First-principles data

Compound  Symmetry  experiment  Method  Bulk modulus [GPa]
hexagonal Zr3Si21N32  P-6, hexagonal  -  r2SCAN meta-GGA  213
monoclinic GdTi4C2O4  P2/c, monoclinic  -  r2SCAN meta-GGA  190
triclinic Sc4Hf3O12  P-1, triclinic  -  r2SCAN meta-GGA  162
orthorhombic Li3AsO4  Pmn21, orthorhombic  -  r²SCAN+rVV10  74
tetragonal NiPt  I41/amd, tetragonal  -  r2SCAN meta-GGA  233
alpha-CdSO4  Pmn21, orthorhombic  -  r²SCAN+rVV10  80
Y2(CN2)3  R-3c  -  r2SCAN meta-GGA  80
trigonal Au  P-3m1, trigonal  Au (Fm-3m): bulk modulus = 173.2 GPa (300 K)  r²SCAN+rVV10  118
hexagonal Hf5In2B8  P-6m2, hexagonal  -  r2SCAN meta-GGA  181
Co5Ge  P-62m  -  r2SCAN meta-GGA  202
trigonal Cu3VTe4  P3m1, trigonal  -  r²SCAN+rVV10  65
orthorhombic Nb5VGe5  I222, orthorhombic  -  r2SCAN meta-GGA  179
cubic TaPtAl  F-43m, cubic  -  r2SCAN meta-GGA  190
KTbS2  R-3m  -  r2SCAN meta-GGA  47
Fe2Co  P-3m1  -  r2SCAN meta-GGA  199
orthorhombic Ba3O2(O2)  Cmcm, orthorhombic  -  r2SCAN meta-GGA  65
monoclinic Sc8InSe6S6  Pm, monoclinic  -  r2SCAN meta-GGA  43
orthorhombic PdS2O7  Cmcm, orthorhombic  -  r²SCAN+rVV10  19
hexagonal HgPt4Te3  P63/mmc, hexagonal  -  r2SCAN meta-GGA  36
βII-Li3VO4  -  -  r2SCAN meta-GGA  70
monoclinic SrMo2O4(AsO4)2  P21/c, monoclinic  -  r2SCAN meta-GGA  60
rhombohedral Ni2ZnGe3  R3m, rhombohedral  -  r2SCAN meta-GGA  120
orthorhombic TiNbSi4  F222, orthorhombic  -  r²SCAN+rVV10  167
NaLi3F4  Pm-3m  -  r2SCAN meta-GGA  68
trigonal Al5Si4C4N5  P3m1, trigonal  -  r²SCAN+rVV10  218
triclinic MgV2Si4O10(OH)F  P1, triclinic  -  r²SCAN+U  57
monoclinic Ag2HgSnTeS3  Cm, monoclinic  -  r²SCAN+rVV10  46
orthorhombic La2BN3  Cmcm, orthorhombic  -  r2SCAN meta-GGA  131
cubic Sr5Cu6O8  Im-3m, cubic  -  r2SCAN meta-GGA  103
orthorhombic Co3SiN4  Pmn21, orthorhombic  -  r2SCAN meta-GGA  179
orthorhombic Bi2Se3  Cmcm, orthorhombic  Bi2Se3 (rhombohedral tetradymite, R-3m): bulk modulus = 53 GPa (300 K, high-pressure powder XRD)  r²SCAN+rVV10  33
Cr2WMo2O12  Pbcn  -  r2SCAN meta-GGA  45